Computed values

GaBNP (P3m1)
functional: DFT (LDA)
volume: 12 Å³/atom

trigonal SrMg2Sb2 (P-3m1)
functional: DFT-PBE
volume: 31 Å³/atom
experiment: volume = 29.96 Å³/atom (diffraction)

L12 Pt3In
functional: DFT-PBE
volume: 17 Å³/atom
experiment: volume = 15.86 Å³/atom (diffraction)

Pd, +1.2% uniaxial strain along [001]
functional: DFT-PBEsol
volume: 15 Å³/atom
experiment: unstrained Pd (Fm-3m): volume = 14.71 Å³/atom (diffraction)

cubic Li2PdAl (F-43m)
functional: PET-OMAD-S (machine-learned potential)
volume: 14 Å³/atom
experiment: volume = 13.72 Å³/atom (diffraction)

δ-WN (P-6m2)
functional: DFT-PBEsol
volume: 10 Å³/atom
experiment: volume = 10.23 Å³/atom (diffraction)

tetragonal GaBAs2 (P-4m2), -1.2% uniaxial strain along [110]
functional: DFT-PBE
volume: 19 Å³/atom

beta-CoAl
functional: DFT-r2SCAN
volume: 11 Å³/atom

C (R-3m), -3% biaxial strain in the (0001) plane
functional: DFT (LDA)
volume: 8 Å³/atom
experiment: unstrained C (Fd-3m): volume = 5.67 Å³/atom (303 K, diffraction)

cubic CuIr3 (Pm-3m)
functional: DFT-r2SCAN
volume: 14 Å³/atom

full-Heusler ZrNi2Ga
functional: DFT-PBEsol
volume: 14 Å³/atom
experiment: volume = 14.21 Å³/atom (diffraction)

w-BN
functional: PBE+D3(BJ)
volume: 6 Å³/atom
experiment: BN (F-43m): volume = 5.91 Å³/atom (diffraction)

MoTiN2 (P-6m2)
functional: DFT-r2SCAN
volume: 10 Å³/atom

antifluorite Mg2Sn (Fm-3m)
functional: optB88-vdW
volume: 26 Å³/atom
experiment: volume = 25.80 Å³/atom (diffraction)

GaAs, +1.5% biaxial strain in the (111) plane
functional: DFT-PBE
volume: 24 Å³/atom
experiment: unstrained GaAs (F-43m): volume = 22.59 Å³/atom (diffraction)

rhombohedral NaInSe2 (R-3m), -2.4% biaxial strain in the (0001) plane
functional: DFT-PBEsol
volume: 23 Å³/atom
experiment: unstrained NaInSe2 (R-3m): volume = 23.79 Å³/atom (diffraction)

cubic ordered LaAs0.25P0.75 (Pm-3m)
functional: DFT (LDA)
volume: 27 Å³/atom

rock-salt LuS (Fm-3m)
functional: DFT (LDA)
volume: 18 Å³/atom
experiment: volume = 18.85 Å³/atom (diffraction)

CdHgTe2 (R3m)
functional: PET-OMAD-S (machine-learned potential)
volume: 34 Å³/atom

cubic Rb2PdF6 (Fm-3m)
functional: DFT (LDA)
volume: 15 Å³/atom
experiment: volume = 17.48 Å³/atom (diffraction)

Pb2SnSe2Te (I4/mmm)
functional: DFT-PBEsol
volume: 29 Å³/atom

rhombohedral CdSeO3 (R-3c)
functional: MACE-MPA-0 (machine-learned potential)
volume: 15 Å³/atom
experiment: CdSeO3 (Pnma): volume = 13.43 Å³/atom (298 K, diffraction)

hexagonal LaCu2 (P6/mmm)
functional: DFT-r2SCAN
volume: 21 Å³/atom
experiment: volume = 20.76 Å³/atom (diffraction)

tetragonal ordered InP0.5As0.5 (I-42d)
functional: DFT-PBEsol
volume: 27 Å³/atom

C15 HfW2 (Fd-3m)
functional: DFT-PBE
volume: 18 Å³/atom
experiment: volume = 18.08 Å³/atom (diffraction)

B1 CsCl
functional: DFT-PBEsol
volume: 41 Å³/atom
experiment: volume = 43.24 Å³/atom (diffraction)

fluorite-type PtAl2, +1.6% biaxial strain in the (110) plane
functional: DFT-r2SCAN
volume: 17 Å³/atom
experiment: unstrained PtAl2 (Fm-3m): volume = 17.20 Å³/atom (diffraction)

cubic LuIn3 (Pm-3m)
functional: PET-OMAD-S (machine-learned potential)
volume: 23 Å³/atom
experiment: volume = 23.59 Å³/atom (diffraction)

CaSn (Cmcm)
functional: DFT-r2SCAN
volume: 30 Å³/atom

Ge2SiC (P-4m2), -2% uniaxial strain along [001]
functional: DFT-PBEsol
volume: 16 Å³/atom

bcc Ta, at 16 GPa
functional: PET-OMAD-S (machine-learned potential)
volume: 16 Å³/atom
experiment: Ta (Im-3m) at ambient pressure: volume = 18.01 Å³/atom (diffraction)

cubic LaPb3 (Pm-3m), at 8 GPa
functional: DFT-PBEsol
volume: 26 Å³/atom
experiment: LaPb3 (Pm-3m) at ambient pressure: volume = 30.16 Å³/atom (diffraction)